Calculated properties

Q: What does DFT (r2SCAN) give for Mo5N6 (space group P6_3/mcm)?
A: The ΔHf is -0.48 eV/atom.

Q: What does DFT (r2SCAN) give for Hg3Zn2Be5Te10 (space group C222)?
A: The ΔHf is -0.38 eV/atom.

Q: What does DFT (r2SCAN) give for Ni5Ir2Al5Si3 (space group R3m)?
A: The ΔHf is -0.63 eV/atom.

Measurements on MoO3 (orthorhombic, Pnma) find a formation enthalpy of -745 kJ/mol (298 K).
Q: What does r²SCAN+U give for MoO3 (space group Pnma)?
A: The ΔHf is -1.86 eV/atom.

Q: What does r²SCAN+rVV10 give for BaRh2Bi2 (space group P2_1/m)?
A: The ΔHf is -0.52 eV/atom.

Q: What does DFT (r2SCAN) give for Ta3W2AuSb (space group Cmmm)?
A: The ΔHf is 0.00 eV/atom.

Task: estimate the DFT (r2SCAN) result for Sc2SnTe (space group P4/nmm).
Answer: ΔHf -0.96 eV/atom

As measured, GaPO4 (P3121) has a formation enthalpy of -1413 kJ/mol (trigonal).
Q: What does HSEsol give for alpha-GaPO4?
A: The ΔHf is -2.32 eV/atom.

Task: estimate the DFT (r2SCAN) result for Rb2MgZn2Si2H10 (space group C2/m).
Answer: ΔHf -0.15 eV/atom

Q: What does DFT (r2SCAN) give for CaTa2O6 (space group Amm2)?
A: The ΔHf is -3.24 eV/atom.

Q: What does DFT (r2SCAN) give for HfSb2 (space group C2/m)?
A: The ΔHf is -0.33 eV/atom.

In experiments on CaAl2O4 (P21/c), the formation enthalpy is -2320 kJ/mol (298 K, thermochemical tables).
Task: estimate the hybrid DFT (HSE06) result for CF-type CaAl2O4.
Answer: ΔHf -3.12 eV/atom

Experimentally, SnS (Pnma) has a formation enthalpy of -100 kJ/mol (298 K).
Task: estimate the r²SCAN+rVV10 result for alpha-SnS (space group Pnma).
Answer: ΔHf -0.49 eV/atom

Q: What does r²SCAN+U give for Cm2MoO6 (space group C2/c)?
A: The ΔHf is -3.01 eV/atom.

Measurements on Ni3P (Fe3P type, I-4) find a formation enthalpy of -0.5247 eV/atom (from red phosphorus).
Q: What does r²SCAN+rVV10 give for Ni3P (space group Pnma)?
A: The ΔHf is -0.42 eV/atom.

Q: What does DFT (r2SCAN) give for KTi2Ta4Bi2 (space group I4/mmm)?
A: The ΔHf is -0.17 eV/atom.